(010) Pt1 Sn4 surface in No. 68 by r2SCAN => work function 4.20 eV [experiment: Pt1 Sn4 (orthorhombic Pt1 Sn4, Ccce): work function 4.7 eV (film, (010) face, photoemission secondary electron cut-off)]
(10-12) Al2 Be1 Co3 surface in No. 164, NM calculation by r2SCAN => surface energy 2.69 J/m²
CsY3Hf2Zr2N8 in R-3m by r²SCAN+rVV10 => share of the equilibrium shape on its main form of face 73 %, sphericity of the equilibrium shape 0.58, formation energy of a 5 nm particle -1.724 eV per atom
C1 P1 Si1 Th1 V2 in No. 123 by r2SCAN => density 7.62 g/cm³, energy above competing phases 186 meV/atom, cohesive energy 5.97 eV/atom, states at Fermi level 0.46 per eV per atom